Calculated properties

We ran r²SCAN on GdZnIn [P63/mmc] and found that its enthalpy of formation is -0.5 eV per atom. We ran r²SCAN on Ti<sub>6</sub>Mn<sub>7</sub>H<sub>2</sub> [#12] and found that its maximum magnetic moment on an individual atom is 3.00 μB, its saturation magnetization is 0.32 T and its magnitude of the spin polarization at the Fermi level is 6 %. Measurements on Fe2TeO6 (P42/mnm) find a volume of 10.71 Å³/atom (diffraction). We ran r²SCAN+rVV10 on trirutile iron(III) tellurate and found that its volume per atom is 11 Å³ per atom. When (H<sub>3</sub>O)<sub>2</sub>NaAl<sub>3</sub>F<sub>12</sub> [#166] is calculated with DD-r²SCANH, the difference between the lowest direct and fundamental band gaps (E<sub>dir</sub> − E<sub>g</sub>) in DD-r2SCANH is 0.04 eV. When Lu<sub>2</sub>Re<sub>2</sub>Al [#65] is calculated with r²SCAN, the enthalpy of formation is 0.0 eV per atom. When AgCuF<sub>6</sub> [#148] is calculated with r²SCAN+rVV10, the maximum magnetic moment on an individual atom is 1.08 μB and the saturation magnetization is 0.00 T. We ran PBE on MgZn(TeO<sub>3</sub>)<sub>2</sub> [#146] and found that its enthalpy of formation is -1.4 eV per atom. When silicon nitride imide [#36] is calculated with r²SCAN, the clamped-ion permittivity ε<sub>∞</sub> computed with the r2SCAN functional is 3.60. When HfTa<sub>3</sub>VC<sub>5</sub> [#8] (non-spin-polarized) is calculated with r²SCAN, the volume per atom is 11 Å³ per atom. When Zr<sub>2</sub>Ti<sub>3</sub>PtSb<sub>3</sub> [#193] is calculated with r²SCAN+rVV10, the enthalpy of formation is -0.7 eV per atom. We ran HSE06 on LuAlSe<sub>3</sub> [#62] and found that its calculated energy band gap is 3.0 eV. When rubidium strontium fluoride [#148] is calculated with r²SCAN, the calculated energy band gap is 6.7 eV. We ran r²SCAN+U on CaNi(SeO3)2 [P21/m] and found that its volume per atom is 13 Å³ per atom. When MoAl4 (Cm) is measured, the density is 4.287 g/cm³ (X-ray). When MoAl4 [Im-3m] is calculated with r²SCAN, the theoretical density is 3.34 g/cm³ and the E<sub>coh</sub> per atom is 4.05 eV per atom. We ran r²SCAN on Mn<sub>2</sub>Co<sub>4</sub>GaSb [#123] and found that its enthalpy of formation is -0.2 eV per atom. We ran r²SCAN+U on VOClF [Cc] and found that its enthalpy of formation is -2.2 eV per atom. We ran r²SCAN+rVV10 on Cs<sub>3</sub>(OH)<sub>3</sub>·2H<sub>2</sub>O [#8] and found that its magnetic moment per atom is 0.0 μB per atom. When Na3MnCrS5 [C2/m] is calculated with PBE, the maximum magnetic moment on an individual atom is 2.88 μB, the saturation magnetization is 0.00 T and the energy gain of the FM state over the most stable alternative spin configuration is -7 meV per magnetic atom. When Co<sub>4</sub>Fe<sub>5</sub>Ge<sub>3</sub>O<sub>16</sub> [#8] is calculated with r²SCAN+U, the enthalpy of formation is -1.6 eV per atom. We ran r²SCAN on AgHgSbS<sub>3</sub> [#36] and found that its theoretical density is 5.84 g/cm³, its ΔE vs. competing phases is 68 meV per atom and its E<sub>coh</sub> per atom is 2.64 eV per atom. When YInSe<sub>2</sub> [#166] is calculated with r²SCAN+rVV10 (remark: the crystal is unstable), the energy cost of selenium loss to the elemental solid is 1.04 eV per Se atom. We ran r²SCAN on Ba<sub>3</sub>SrNd<sub>2</sub>Zn<sub>12</sub> [#44] (remark: 4f moments left out) and found that its magnetic moment per atom is 0.0 μB per atom. When KCu2(SO4)2(OH)·H2O [Cm] is calculated with r²SCAN+rVV10, the enthalpy of formation is -1.4 eV per atom. In the lab, Na3AlAs2 (Ibam) shows a density of 2.8 g/cm³ (orthorhombic, calculated from lattice parameters, X-ray). We ran r²SCAN on Na3AlAs2 [Ibam] and found that its theoretical density is 2.82 g/cm³, its ΔE vs. competing phases is -42 meV per atom and its E<sub>coh</sub> per atom is 2.76 eV per atom. We ran r²SCAN on black orthorhombic caesium lead iodide and found that its clamped-ion permittivity ε<sub>∞</sub> computed with the r2SCAN functional is 4.96. When TiHg [#129] (non-spin-polarized) is calculated with r²SCAN, the enthalpy of formation is 0.0 eV per atom. We ran HSE06 on SrCaTiO<sub>4</sub> [#63] and found that its calculated smallest direct band-gap energy E<sub>g</sub>,dir is 5.57 eV. We ran PBE on Sc<sub>2</sub>TiNi<sub>2</sub>Si<sub>3</sub> [#63] and found that its enthalpy of formation is -0.8 eV per atom. When dilithium tungstate(IV) is calculated with r²SCAN, the Bader charge on O is -1.22 e. When BaAl<sub>2</sub>SiS<sub>6</sub> [#1] is calculated with r²SCAN+rVV10, the theoretical density is 3.02 g/cm³, the ΔE vs. competing phases is -13 meV per atom and the E<sub>coh</sub> per atom is 4.75 eV per atom. When HfRuTe [#216] is calculated with r²SCAN, the enthalpy of formation is -0.7 eV per atom. In experiments on EuI2 (P21/c), the density is 5.5 g/cm³ (monoclinic, 298 K). We ran PBE on monoclinic europous iodide and found that its theoretical density is 5.24 g/cm³, its ΔE vs. competing phases is 32 meV per atom and its E<sub>coh</sub> per atom is 3.13 eV per atom.